First-principles data

compound, symmetry, system, theory, remark, highest-frequency Γ mode without LO–TO splitting [cm⁻¹], lab value
monoclinic BaC2, "C2/c, No. 15", -, GGA-PBEsol, without LO-TO splitting, 1855, BaC2 (I4/mmm): highest zone-centre phonon 1833 cm⁻¹ (Raman)
orthorhombic In2ScN3, "Imm2, No. 44", -, GGA-PBEsol, without LO-TO splitting, 581, -
cubic RuAg2Br6, "Fm-3m, No. 225", -, r²SCAN, not the ground state; without LO-TO splitting, 258, -
triclinic GaSnCsF6, "P1, No. 1", -, CAM-B3LYP, doubtful: this method may have relaxed the cell to another structure than the given one; without LO-TO splitting, 573, -
Be2SSe, I-42d, +0.8% uniaxial strain along [100], r²SCAN, without LO-TO splitting, 632, -
cubic PbHgCa2, "Fm-3m, No. 225", -, LDA, without LO-TO splitting, 185, -
cubic NiSi2, "Fm-3m, No. 225", "-2.25% biaxial strain parallel to (110), zero out-of-plane strain", HSE, without LO-TO splitting, 375, -
tetragonal AlSr2O3H, "I4mm, No. 107", biaxially strained by +1.5% in the (110) plane, r²SCAN, without LO-TO splitting, 918, -
monoclinic SnAu2BaO2Se2, "C2, No. 5", -, r²SCAN, without LO-TO splitting, 591, -
orthorhombic Mo3Ti, "Immm, No. 71", -, HSE03, without LO-TO splitting, 308, -
cubic AgCuPtSb, "F-43m, No. 216", -, SevenNet-0 (machine-learned potential), without LO-TO splitting, 120, -
hexagonal Sn5Mg, "P-62m, No. 189", -, HSE, without LO-TO splitting, 147, -
TiTaSi2, P2/m, -, PET-MAD-S 1.6 (machine-learned potential), without LO-TO splitting, 393, -
monoclinic P, "P2/m, No. 10", +0.5% strain applied along the [010] axis, r2SCAN+D3(BJ), without LO-TO splitting, 474, "unstrained P (orthorhombic A17 black phosphorus, Cmce): highest zone-centre phonon 467 cm⁻¹ (Raman)"
rhombohedral Al3PdZr2, "R-3m, No. 166", -, PET-OMat-S (machine-learned potential), without LO-TO splitting, 440, -
rhombohedral MoLi3O3F3, "R3, No. 146", at a pressure of 1.5 GPa, r²SCAN, without LO-TO splitting, 943, -